The (10-11) surface of SrPtO3 in R-3 (9.2 Å film) was studied in MS1, where its calculated minimum direct band gap equals 0.448 eV. Measurements on bulk LaLuO3 (perovskite, Pnma) find an optical gap of 5.6 eV. Within PBEsol, the (11-20) surface of lanthanum lutetium oxide (LaLuO3) in P3m1 (5.6 Å slab) is found to have a calculated minimum direct band gap of 2.879 eV. The (100) surface of AsFrNa2S4 in I-42m (14.4 Å slab) was studied in HSE06, where its calculated minimum direct band gap equals 3.173 eV. Within HSE12s, the (11-20) surface of AsKO6Se in P312 (4.8 Å slab) is found to have a calculated minimum direct band gap of 5.157 eV. The (11-20) surface of Li4N2Zn in R-3m (9.0 Å slab) was studied in HSE06, where its calculated minimum direct band gap equals 2.283 eV. Within HSE06, the (11-20) surface of In2N2Sr in P63/mmc (7.0 Å slab) is found to have a calculated minimum direct band gap of 0.999 eV. The (11-20) surface of zinc fluorotitanate (ZnTiF6) in R-3 (13.3 Å slab) was studied in HSE06, where its calculated minimum direct band gap equals 4.081 eV. The (110) surface of CdHg2Se2Te in Cmc21 (19.8 Å slab) was studied in r2SCAN, where its calculated minimum direct band gap equals 0.642 eV. Within HSE06, the (010) surface of BeHg4Te5 in Cm (8.9 Å slab) is found to have a calculated minimum direct band gap of 1.501 eV. The (010) surface of SrZrO3 in C2/c (10.0 Å film) was studied in optB88-vdW, where its calculated minimum direct band gap equals 3.092 eV. Experimentally, bulk Sr2SnO4 (Cmce) has an optical gap of 4.6 eV (roughly, at an unstated temperature, by optical absorption). The (110) surface of distrontium stannate (Sr2SnO4) in Cmce (10.4 Å slab) was studied in HISS, where its calculated minimum direct band gap equals 4.662 eV. Within PBEsol, the (101) surface of Ca3N6W2 in I4/mmm (11.4 Å slab) is found to have a calculated minimum direct band gap of 0.536 eV. Within N12-SX, the (110) surface of Cu2S2SeSn in Cmc21 (17.3 Å slab) is found to have a calculated minimum direct band gap of 0.621 eV. The (100) surface of HfSbTe in Immm (3.8 Å slab) was studied in HSE06, where its calculated minimum direct band gap equals 0.702 eV. Within r2SCAN, the (100) surface of B2NP in Pmn21 (4.3 Å slab) is found to have a calculated minimum direct band gap of 1.145 eV. Within TASK, a (100) film of Al2BP3 (~7 Å thick, indexed on the ordered crystal's axes, outermost P replaced by N) is found to have a calculated minimum direct band gap of 1.410 eV.